Calculated properties

Measurements on Ta3Au (Pm-3n) find a volume of 17.78 Å³/atom (diffraction). With vdW-DF-cx, we obtain for A15 Ta₃Au [Pm3̄n, cubic] a cell volume per atom of 17.4 A^3/atom.
Calculations on trigonal NbTi₂C₃ [P3̄m1, trigonal] with DFT-r2SCAN yield a cell volume per atom of 10.5 A^3/atom.
Measurements on BaTe (Fm-3m) find a volume of 42.62 Å³/atom (diffraction). With PBE+D3(BJ), we obtain for NaCl-type barium monotelluride a cell volume per atom of 42.6 A^3/atom.
When KCl (Fm-3m) is measured, the volume is 31.08 Å³/atom (298 K, diffraction). With DFT-PBEsol, we obtain for rock-salt muriate of potash a cell volume per atom of 30.1 A^3/atom.
Calculations on KRuF6 [R-3m] with DFT-PBEsol yield a cell volume per atom of 15.1 A^3/atom.
Calculations on half-Heusler MgNiSb with revTPSS yield a cell volume per atom of 18.1 A^3/atom.
When Mg (P63/mmc) at ambient pressure is measured, the volume is 23.79 Å³/atom (diffraction). With DFT-r2SCAN, we obtain for hcp Mg [P63/mmc] (at 8 GPa) a cell volume per atom of 19.4 A^3/atom.
Calculations on cubic V₃NbN₄ [Pm3̄m, cubic] with DFT-r2SCAN yield a cell volume per atom of 9.2 A^3/atom.